- Cu3Au-type MnNi3: DFT (PBEsol) density of states within about 0.4 eV of the Fermi level 1.137 states/eV per atom, spin polarisation near the Fermi level 18.82 %, largest spin moment on one atom 3.049 μB; vs experiment: ordered moment = 3.2 μB (for Mn, ordered alloy)
- CaFe3O5 in Cmcm, #63: HLE17 density of states within about 0.4 eV of the Fermi level 0.337 states/eV per atom, spin polarisation near the Fermi level -99.44 %, largest spin moment on one atom 3.925 μB; vs experiment: ordered moment = 3.792 μB (for Fe, 5 K, neutron powder diffraction)
- Ti6CuAl5 in Cmmm, #65, Hf-on-Ti substitution (next to 6 Al, 2 Cu and 4 Ti), 1/18 substitution: r2SCAN+SOC density of states within about 0.4 eV of the Fermi level 0.845 states/eV per atom
- TiMoSi in Pnma, #62, vanadium-on-Mo substitution, 1/8 substitution: r2SCAN+D3(BJ)-ATM+SOC density of states within about 0.4 eV of the Fermi level 0.441 states/eV per atom
- Hf3ZrSb2As2 in P3m1, #156, neutral antisite Hf on the Zr sublattice, calculated in a cell of 32 atoms: r2SCAN+D3(BJ)-ATM+SOC density of states within about 0.4 eV of the Fermi level 0.273 states/eV per atom
- TaMo4Se10 in P1, #1: r2SCAN+D3(BJ) density of states within about 0.4 eV of the Fermi level 0.334 states/eV per atom
- Ir8AgPtCu2 in Imm2, #44: GAM density of states within about 0.4 eV of the Fermi level 1.346 states/eV per atom, energy of mixing from Ir4AgCu and Ir4PtCu in the Amm2 structure 0.615 meV/atom
- BaPdGeSi2 in I4mm, #107, neutral vacant Pd site, calculated in a cell of 45 atoms: DFT (LDA) density of states within about 0.4 eV of the Fermi level 0.365 states/eV per atom
- Y6SiS5 in C2/m: DFT (PBEsol) density of states within about 0.4 eV of the Fermi level 0.373 states/eV per atom
- Fe3PtNi4 in I4/mmm, #139, neutral antisite Ni on the Pt sublattice, calculated in a cell of 32 atoms: r2SCAN+rVV10 density of states within about 0.4 eV of the Fermi level 0.605 states/eV per atom, spin polarisation near the Fermi level -55.52 %, net spin moment of the cell 50.49 μB, largest spin moment on one atom 3.173 μB
- Zr3Ti4As4 in Immm, #71: DFT (r2SCAN) density of states within about 0.4 eV of the Fermi level 0.606 states/eV per atom
- NbCr in Pm-3m, #221: r2SCAN-L density of states within about 0.4 eV of the Fermi level 1.085 states/eV per atom
- EuZn2Sn2 in P4/nmm, #129: DFT (PBEsol) density of states within about 0.4 eV of the Fermi level 0.994 states/eV per atom, spin polarisation near the Fermi level 77.45 %, largest spin moment on one atom 6.882 μB
- Ti2FeRh5B2 in P4/mbm, #127: hybrid DFT (HSE06) density of states within about 0.4 eV of the Fermi level 0.271 states/eV per atom, spin polarisation near the Fermi level -31.57 %, largest spin moment on one atom 3.481 μB
- Be3Nb in R-3m, Hf substituting for Nb (16-fold site), 1 in 12: DFT (r2SCAN) (remark: doubtful: the average over energy may be far from the value at the Fermi level itself, and can even change the other way) density of states within about 0.4 eV of the Fermi level 0.302 states/eV per atom
- Pt3Ni5GeSi3 in Pm, #6: r2SCAN+rVV10 density of states within about 0.4 eV of the Fermi level 0.221 states/eV per atom
- CaMnFeSi2 in I-4m2, Ge substituting for Si, 25% Ge: DFT (PBEsol) density of states within about 0.4 eV of the Fermi level 0.630 states/eV per atom, spin polarisation near the Fermi level -30.39 %, net spin moment of the cell 6.092 μB, largest spin moment on one atom 2.012 μB
- RhPdZnGa in P4mm, #99: HISS density of states within about 0.4 eV of the Fermi level 0.227 states/eV per atom
- ordered Sr0.5Ca2.5Mg2 in P4/mmm, #123, Na-on-Ca substitution (site 2 of 3), 1/20 substitution: DFT (r2SCAN) density of states within about 0.4 eV of the Fermi level 0.879 states/eV per atom
- CaCuO2 in P4/mmm, Bi substituting for Ca, 1 in 8: DFT (PBEsol) density of states within about 0.4 eV of the Fermi level 0.164 states/eV per atom
- NbMoS2Se2 in Pmm2, #25: r2SCAN+D3(BJ) density of states within about 0.4 eV of the Fermi level 0.482 states/eV per atom
- V5Se2S2 in C2/m, neutral V-on-Se antisite, 27-atom cell: hybrid DFT (HSE06) density of states within about 0.4 eV of the Fermi level 0.438 states/eV per atom
- CrB-type YSi in Cmcm, Hf substituting for Y, 1 in 16: v2-sregTM density of states within about 0.4 eV of the Fermi level 0.514 states/eV per atom
- Pd5InGe in P4/mmm, Cu substituting for Pd (12-fold site), 1 in 20: r2SCAN+SOC density of states within about 0.4 eV of the Fermi level 0.275 states/eV per atom